compound & space group & case & functional & computed E$_g$ [eV] & experiment \\
\hline
HfSeTe & #156 & at 6 GPa & sX-LDA & 0.0 & - \\
SiSe$_2$ & #43 & on the lattice of GeSe2 & vdW-DF3-opt2 & 1.8 & unstrained SiSe2 (phase not stated): band gap 2.4 eV \\
BaGaBi & P3m1 & - & r2SCAN & 0.3 & - \\
Mg2PtAg & Cmmm & - & r2SCAN+SOC & 0.0 & - \\
half-Heusler TiIrAs & - & at 8 GPa & DD-r2SCANH & 1.6 & - \\
KY2BiO6 & R3 & at 8 GPa & HSE06 & 3.4 & - \\
HfTiCu & I4mm & +3% uniaxial strain along [100] & LDA & 0.0 & - \\
In$_4$SnPb$_3$ & #21 & - & r2SCAN & 0.0 & - \\
CaF2-type CoSi$_2$ & - & -3% uniaxial strain along [111], other dimensions held & HSE06 & 0.0 & - \\
Ge$_3$As$_4$ & #215 & on the lattice of Sn3As4 & rev-vdW-DF2 & 0.0 & - \\
ScInAl$_2$N$_4$ & #166 & at 2.5 GPa & DD-RSH-CAM & 3.1 & - \\
FrNbN$_2$ & #227 & - & HSE06 & 2.6 & - \\
Cd$_3$Zn$_2$Se$_2$Te$_3$ & #44 & +2% biaxial strain in the (010) plane & HSE12+SOC & 1.4 & - \\
Cd$_2$Hg$_2$ZnS$_5$ & #160 & - & HLE17 & 1.2 & - \\
Lu2Sc2N2O3 & Cm & - & HSE06 & 3.1 & - \\
Al$_3$Sb$_2$As & #8 & - & evGW0@PBEsol & 1.4 & - \\
Lu$_2$InSn$_3$O$_6$ & #12 & - & LDA & 0.0 & - \\
RbMgBi & #129 & -2.25% biaxial strain in the (110) plane, other dimensions held & B1WC & 1.2 & - \\
InAlS$_3$ & #12 & - & LDA (VWN) & 1.3 & - \\
Ba$_3$GeO & #74 & - & HISS+SOC & 0.4 & Ba3GeO (Pnma): optical gap 0.58 eV (at an unstated temperature, by diffuse reflectance, on a polycrystal) \\
1T-SnSe$_2$ & #164 & +2.25% uniaxial strain along [1-100], other dimensions held & HSE06+D3(BJ) & 1.2 & unstrained SnSe2 (P-3m1): band gap 1.02 eV \\
Ta2WRu & Fm-3m & - & M06-SX & 0.0 & - \\
CuInBi & P63mc & on the lattice of AuInBi & MS-B86bl & 0.0 & - \\
BiGa$_3$Te$_6$ & #160 & on the lattice of BiSb3Te6 & HSE06 & 0.0 & - \\